We ran r2SCAN+U on Cr1 F4 Rb2 in I4/mmm and found that its density is 3.99 g/cc and its energy above the convex hull of competing phases is 74 meV/atom. We ran r2SCAN meta-GGA on Fe1 Na2 S2 in Ibam and found that its site magnetic moment (max.) is 3.28 μ_B, its net magnetization is 0.00 T and its min(E_non-FM) − EFM is -8 meV per magnetic atom. When B1 Fe3 O6 in P6_3/m is calculated with HSE06 hybrid DFT, the site magnetic moment (max.) is 3.86 μ_B, the net magnetization is 0.00 T and the min(E_non-FM) − EFM is -208 meV per magnetic atom. When Cs1 Lu1 S4 Sn1 in R-3 is calculated with r2SCAN+rVV10, the bulk modulus is 27 GPa. When C2 Mg1 O4 in P2_1/c is calculated with DFT (PBE), the cell volume per atom is 10.8 Å^3/atom. We ran r2SCAN meta-GGA on Al1 Mg1 O4 Sc1 in R3m and found that its G-modulus is 81 GPa and its Young's modulus of elasticity is 211 GPa. When γ-Si3N4 is calculated with HSE06 hybrid DFT, the calculated smallest valence-to-conduction band separation at the same k-point is 4.80 eV. When it is measured, the band gap is 4.8 eV (cubic spinel, powder, soft X-ray absorption and emission spectroscopy). When ordered Hf0.5Zr0.5AsBr in Pmm2 is calculated with r2SCAN+rVV10, the bulk modulus is 36 GPa.